Simulation summary

Compound & Space group & System & expt. & Theory & Remark & Result \\
\hline
ordered Mg0.2Zn0.8O & R3m & - & Mg0.2Zn0.8O (wurtzite, P63mc): band gap 3.58 eV (film, 300 K, UV-Vis transmittance and reflectance) & LDA & - & calculated largest eigenvalue gap in the neighborhood of the Fermi level 1.103 eV; calculated HOMO-LUMO gap 1.103 eV \\
InSc2BN4 & Cm & (010) slab, slab thickness = 5.2 Å & - & PBEsol & doubtful: the cells may differ in a second way, such as a distortion that only some of them made, so their differences needn't come from the stated change & calculated E_gap 0.65 eV \\
PbIBr & - & nanosheet & - & r²SCAN+rVV10 & doubtful: the cell and its end members may not have kept one structure & alloy formation energy referenced to the corresponding PbI2 and PbBr2 sheets 2.497 meV per atom \\
HfTi2N3 & P-3m1 & - & - & RPBE & - & DOS within ~0.4 eV of EF 0.374 states/eV per atom \\
HfWO4 & P4/mmm & - & - & PET-OMat-S (machine-learned potential) & - & volume 10.8 Å³/atom \\
CuSn4 & Ccce & (110) surface, 8.3 Å film & - & r²SCAN+SOC & doubtful: it includes the strain energy of another functional's geometry & surface energy 0.39 J m-2 \\
Zr4TaNbW2C8 & P-1 & - & - & rSCAN & doubtful: it includes the strain energy of another functional's geometry & ΔH_mix relative to Zr2NbWC4 (C2/m) and Zr2TaWC4 (C2/m) -0.025 meV per atom \\
Ta2WMo2 & Fmmm & (010) slab, slab thickness = 9.1 Å & - & PET-OMAD-S (machine-learned potential) & - & surface energy 2.90 J m-2 \\